Calculated properties

[PBE0] LaAlO3 [P3m1]: calculated bandgap = 4.60 eV; vs measured: LaAlO3 (R-3c): band gap 5.6 eV (single crystal, optical measurement)
[SevenNet-l3i5 (machine-learned potential)] GeSnO4 [Cmmm, orthorhombic] (remark: without LO-TO splitting): ω_max(Γ) = 751 cm⁻¹
[PBEsol] In4SbP3 [P-43m], +4.5% biaxial strain in the (001) plane: cell volume per atom = 28.5 Å³/atom
[PBEsol] ZnSnSb2 [I-42d], -0.8% uniaxial strain along [001] (remark: without LO-TO splitting): ω_max(Γ) = 202 cm⁻¹
[PBE] CdMn3Te4 [P-3m1, trigonal], under uniaxial strain of +1% in the [11-20] direction (remark: not the ground state): mean transverse strain ε_trans = -0.367 %
[PBEsol] Fe4N [P-43m, cubic]: unit cell dimension a = 3.739 Å, density ρ = 7.543 g/cm³, mean distance to the closest neighbouring atom = 1.753 Å, d_min(Fe–any atom) = 1.753 Å; vs measured: a = 3.795 Å (cubic); Fe4N (E2_1 cubic, Pm-3m): density 7212 kg/m³, or 7.212 g/cm³
[PET-OMAD-S (machine-learned potential)] WReO6 [P4/mmm, tetragonal]: cell volume per atom = 13.5 Å³/atom
[MACE-MPA-0 (machine-learned potential)] Re2FeCu [Pmm2, orthorhombic], under uniaxial strain of -2.4% in the [001] direction: cell volume per atom = 13.3 Å³/atom
[PBEsol] Ge7Si [Pmm2, orthorhombic], (100) plane strained biaxially by +3%: lowest Γ-point phonon frequency excluding acoustic modes (imaginary reported as negative) = 73.22 cm⁻¹
[MACE-MPA-0 (machine-learned potential)] CdSnMg2O4 [Imm2, orthorhombic] (remark: without LO-TO splitting): ω_max(Γ) = 560 cm⁻¹
[PBEsol] Ba2SrTi3O9 [Cmmm, orthorhombic]: enthalpy of formation = -3.27 eV/atom
[LAK] HfSnO4 [Pmmm], on the lattice of HfTiO4: hole effective mass (harmonic mean over directions) = 1.601 mₑ
[MACE-MPA-0 (machine-learned potential)] PtNi3SiGe3 [Pm], -1% biaxial strain in the (001) plane: cell volume per atom = 14.0 Å³/atom
[AM05] LiGe [Immm, orthorhombic]: mean density of states in a window of roughly ±0.2 eV centred on E_F = 0.184 states/eV per atom, ⟨v_F⟩ = 6.498 10⁵ m/s
[SevenNet-l3i5 (machine-learned potential)] Pb2TiNbO6 [P4/mmm, tetragonal]: stiffness matrix element C44 = 58.21 GPa
[HSE03] Hg6SSe4Te [P3m1]: calculated bandgap = 0.00 eV